NaGeSb (P63mc), +2% biaxial strain in the (0001) plane by r²SCAN+SOC => energy relative to the unstrained cell 5.455 meV/atom, mean in-plane stress, positive in tension 1.469 GPa
Pt10TaHf (C2/m) by r²SCAN+rVV10 (remark: doubtful: it includes the strain energy of another functional's geometry) => energy of formation -0.67 eV per atom
Cu4CdMgO6 (Pmm2) by LDA => density of states within about 0.4 eV of the Fermi level 0.341 states/eV per atom
Nb8Te3S (I4mm) by rVV10 => density of states within about 0.4 eV of the Fermi level 0.684 states/eV per atom, shear modulus (Hill average) 30.35 GPa, Young's modulus (Hill average) 78.80 GPa, highest zone-centre vibration of the computed cell 297.2 cm⁻¹, energy of mixing from Nb2Te and Nb2S in the P4/nmm structure 3.332 meV/atom, Poisson's ratio (Hill average) 0.298
B4SbAs3 (P-43m) by PBEsol => volume 14.7 Å³ per atom
RuNiSrGe2 (I-4m2), +3% isotropic strain within the (001) plane by rMS-RPBEl => density of states within about 0.2 eV of the Fermi level 0.497 states/eV per atom, energy relative to the unstrained cell 15.35 meV/atom, mean in-plane stress, positive in tension 4.240 GPa
krypton (P6_3/mmc), 2 GPa by rVV10 (remark: without LO-TO splitting) => top optical phonon 101 cm⁻¹
Al2Ga4BAs7 (R3m) by PBEsol (remark: without LO-TO splitting) => top optical phonon 615 cm⁻¹
Cu9Au2Al (P-3m1) by optB88-vdW (remark: doubtful: it includes the strain energy of another functional's geometry) => energy of mixing from AuCu3 and AlCu3 in the Pm-3m structure 14.97 meV/atom
CdZn2S2Te (Imm2), on the lattice of MgZn2S2Te by PBEsol => calculated band gap 0.62 eV
AlInBP3 (Cm) by PET-MAD-S 1.6 (machine-learned potential) => shear modulus (Hill average) 56.62 GPa, Young's modulus (Hill average) 140.9 GPa, Poisson's ratio (Hill average) 0.244, Vickers hardness (empirical estimate) 8.549 GPa, longitudinal speed of sound in a polycrystal 6.773 km/s, transverse speed of sound in a polycrystal 3.941 km/s
NiTi6As2 (P-62m) by PET-OMat-S (machine-learned potential) => bulk modulus 134 GPa
tetraarsenic triselenide (R-3m), 1.5 GPa by r²SCAN+D3(BJ) => lowest optical phonon at the zone centre (negative if imaginary) 31.04 cm⁻¹
Ag2SrS2 (P-3m1) by HSE06 (remark: without LO-TO splitting) => top optical phonon 253 cm⁻¹
GeSe2O6 (P2_1/c), -0.5% isotropic strain within the (100) plane by PBEsol0 => calculated smallest direct gap 6.570 eV [experimental value: unstrained GeSe2O6 (P21/c): band gap 5.27 eV (powder, optical diffuse reflectance)]
W2V5Ta (I4/mmm) by r2SCAN => resistivity from phonons at 300 K (in the basal plane) 17.31 μΩ cm, resistivity from phonons at 300 K (along c) 16.73 μΩ cm, electron-phonon coupling constant λ 0.898, electrons' mean free path at 300 K 3.194 nm
wurtzite zinc telluride, +3% biaxial strain parallel to (11-20), zero out-of-plane strain by r2SCAN => lowest optical phonon at the zone centre (negative if imaginary) 45.81 cm⁻¹
ZrAgAl (P-6m2), +0.75% uniaxial strain along [0001] by HSE06 => calculated band gap 0.00 eV
MnFeSrSi2 (I-4m2) by SevenNet-0 (machine-learned potential) => volume 17.8 Å³ per atom
Al5N2SbP2 (Cm) by LDA => density of states within about 0.4 eV of the Fermi level 0.105 states/eV per atom
In2Ni (Fm-3m), in the AuIn2 lattice by HSE06 => density of states within about 0.2 eV of the Fermi level 0.428 states/eV per atom, spin polarisation near the Fermi level -4.63 %, largest spin moment on one atom 0.144 μB
In3Al2P5 (I-4m2) by PET-OMat-S (machine-learned potential) => energy of formation -0.37 eV per atom
In3B2As5 (I-4m2) by PBEsol => elastic Debye temperature 289.8 K
Sr2Sb2O5 (C2/m) by MACE-MPA-0 (machine-learned potential) => energy of formation -2.09 eV per atom
4H-elemental silver (P6_3/mmc) by TPSS => density of states within about 0.2 eV of the Fermi level 0.277 states/eV per atom, mean Fermi velocity 13.59 10⁵ m/s
Cd2CaK2Te4 (C2/m) by evGW0@PBEsol => calculated smallest direct gap 2.272 eV
YLaAg2Se4 (P2/m) by PBEsol => lowest optical phonon at the zone centre (negative if imaginary) -32.04 cm⁻¹, mean electronic relative permittivity 9.871, long-wavelength refractive index (mean over directions) 3.142
Pd4PtNb (P2/m) by HSE06 => calculated band gap 0.00 eV
Ti4Al2O11 (P-1) by PBEsol (remark: doubtful) => mean electron mass 2.72 electron masses
MgCd3S2Se2 (Fmm2) by r²SCAN+D3(BJ) => energy of formation -0.98 eV per atom
SnIn2ZnO6 (R-3) by SCAN+rVV10 => volume 12.2 Å³ per atom
Ba2OPo (P4/nmm) by PBEsol => hole mass (harmonic mean over directions) 0.545 m_e, shear modulus (Hill average) 16.61 GPa, Young's modulus (Hill average) 43.32 GPa, elastic constant C11 62.27 GPa, elastic constant C12 43.94 GPa